Simulation summary

r2SCAN meta-GGA run on BiNbO4 in Cm (remark: without LO-TO splitting) finished: highest zone-center phonon = 758 cm-1 [experiment: BiNbO4 (Pnna): highest zone-centre phonon 894 cm⁻¹ (powder, Raman scattering at room temperature)]
PET-MAD-S 1.6 (machine-learned potential) run on intermetallic Ba2Ag2In in No. 71 (remark: without LO-TO splitting) finished: highest zone-center phonon = 104 cm-1
DFT (PBEsol) run on AlSr2O3H in No. 107 (remark: without LO-TO splitting) finished: highest zone-center phonon = 926 cm-1
DFT-LDA run on Bi2STeBr2 in No. 156, same cell size and shape as Bi2STeCl2 (remark: without LO-TO splitting) finished: highest zone-center phonon = 258 cm-1
HSE06 hybrid DFT run on cadmium arsenide (CdAs2) in No. 98, -0.75% uniaxial strain parallel to [110] (remark: without LO-TO splitting) finished: highest zone-center phonon = 266 cm-1
PET-MAD-S 1.6 (machine-learned potential) run on Al4NPAs2 in Amm2 (remark: without LO-TO splitting) finished: highest zone-center phonon = 555 cm-1
r2SCAN meta-GGA run on Ag2SiO3 in No. 14 (remark: without LO-TO splitting) finished: highest zone-center phonon = 1016 cm-1
DFT (PBEsol) run on zinc titanium nitride (ZnTiN2) in No. 122 (remark: without LO-TO splitting) finished: highest zone-center phonon = 759 cm-1